Simulation summary

We ran DFT (LDA) on ordered SnS₀.₅Se₀.₂₅Te₀.₂₅ (Pm, no. 6) and found that its direction-averaged hole mass mh (harmonic mean) is 0.247 m_e.
We ran DFT-PBEsol on WZ AlAs (+1.2% biaxial strain in the (10-10) plane) and found that its energy relative to the unstrained structure is 3.125 meV/atom and its average in-plane normal stress (+ tensile, − compressive) is 1.759 GPa.
We ran DFT-PBE on CaMgH₄ (P2₁/m, no. 11) (-0.75% biaxial strain in the (010) plane) and found that its energy relative to the unstrained structure is 0.372 meV/atom and its average in-plane normal stress (+ tensile, − compressive) is -0.565 GPa.
When LaGe₂SbTe₅ (P3m1, no. 156) is calculated with PET-MAD-S 1.6 (machine-learned potential) (remark: doubtful: it includes the strain energy of another functional's geometry), the ΔHf is -0.52 eV per atom.
We ran RPBE on rock salt HfN (Fm3̄m, no. 225) (-1% uniaxial strain along [001]) and found that its minimum optical phonon frequency ω_min at the Γ point (imaginary modes negative) is 466.0 cm⁻¹.
We ran PET-OMat-S (machine-learned potential) on KInSe₂ (I4̄2d, no. 122) (-2% biaxial strain in the (001) plane) and found that its V/N is 34.8 Å³ per atom. When unstrained KInSe2 (C2/c) is measured, the volume is 31.17 Å³/atom (diffraction).
We ran optB88-vdW on GeSb₂Se₂Te₂ (Pmm2, no. 25) and found that its V/N is 30.8 Å³ per atom.
We ran DFT-r2SCAN on Al2PAs (P3m1) (remark: without LO-TO splitting) and found that its highest optical phonon frequency at Γ is 462 cm⁻¹.
We ran PBEsol0 on KBiTe2 (R-3m) and found that its calculated direct band gap is 2.332 eV.
We ran DFT-r2SCAN on BaLaFe₂O₆ (Fm3̄m, no. 225) and found that its average DOS within approximately ±0.2 eV of the Fermi level is 0.238 states/eV per atom, its near-EF spin polarization is -17.84 % and its highest spin moment of any atom is 3.483 Bohr magnetons.
We ran DFT-PBEsol on LaCeH₆ (R3̄m, no. 166) (-2.4% biaxial strain in the (11-20) plane) and found that its V/N is 9.7 Å³ per atom.
We ran DFT-r2SCAN on Ta₅VN₆ (P6̄, no. 174) (-0.5% uniaxial strain along [1-100]) and found that its mean lateral strain ε_lat is 0.127 %.
When IrRh2NiAl4 (Pmm2) is calculated with DFT-PBEsol, the average DOS within approximately ±0.2 eV of the Fermi level is 0.410 states/eV per atom.
We ran PBE+D3(BJ) on CdSnS₂ (R3m, no. 160) (+1.5% uniaxial strain along [1-100], other dimensions held) and found that its direction-averaged hole mass mh (harmonic mean) is 0.469 m_e, its energy relative to the unstrained structure is 0.680 meV/atom and its stress along the uniaxial loading direction (positive for tension) is 0.726 GPa.
When Sr₃PCl₃ (Pm3̄m, no. 221) is calculated with PET-OMat-S (machine-learned potential), the bulk modulus B is 34 GPa.
When InGa2Al3Sb6 (Cm) is calculated with DFT-PBEsol, the density is 4.931 g/cc, the nearest-neighbor distance averaged over all atoms is 2.666 Å, the a is 14.55 Å, the b is 4.394 Å, the c-axis length is 12.41 Å and the lattice parameter β (conventional cell) is 115.2 deg.
We ran DFT-PBE on MnVAs₂Br₂ (Pm, no. 6) (at 0.5 GPa) and found that its calculated VBM–CBM gap is 0.00 eV.
When CdFeSSe (Cm) is calculated with SevenNet-l3i5 (machine-learned potential) (remark: doubtful), the Hill-averaged shear modulus GH is 11.47 GPa, the Young's modulus E in the Hill approximation is 32.23 GPa, the Γ-point frequency of the computational cell's topmost phonon branch is 280.6 cm⁻¹, the Poisson's ratio (Hill) is 0.405, the polycrystalline longitudinal sound velocity is 3.907 km/s and the transverse sound velocity vt of the polycrystalline aggregate is 1.563 km/s.
When Hf₄CNS₂ (P312, no. 149) is calculated with MACE-MPA-0 (machine-learned potential), the ΔHf is -1.48 eV per atom.
We ran r2SCAN+rVV10 on Pb4S2SeTe (Pm) (remark: doubtful) and found that its electron effective mass is 0.28 m_e.
We ran HSE06@PBE on α-quartz BeF₂ (P3₁21, no. 152) and found that its calculated VBM–CBM gap is 10.50 eV.
When LaSc₂S₄I (P4/mmm, no. 123) is calculated with DFT-PBEsol, the C13 is 34.10 GPa, the C33 is 71.69 GPa, the C44 is 5.98 GPa, the Poisson's ratio (Hill) is 0.377, the polycrystalline longitudinal sound velocity is 4.665 km/s and the transverse sound velocity vt of the polycrystalline aggregate is 2.072 km/s.
We ran DFT (LDA) on BiMnS₃ (C2/m, no. 12) (+2.25% biaxial strain in the (010) plane, other dimensions held) and found that its magnetization M is 0.00 μB/atom.
We ran rSCAN on CuZn₄As₃ (P6̄m2, no. 187) (remark: doubtful: it includes the strain energy of another functional's geometry) and found that its ΔHf is 0.10 eV per atom.